First-principles data

formula & space group & functional & mean atomic volume [Å³/atom] & experimental value \\
\hline
Co1 Ga1 Li3 Mn1 Mo2 O8 & P2, #3 & r2SCAN+U & 9.8 & - \\
O6 V2 W1 & P4$_2$/mnm, #136 & r2SCAN+U & 10.7 & volume = 10.54 Å³/atom (diffraction) \\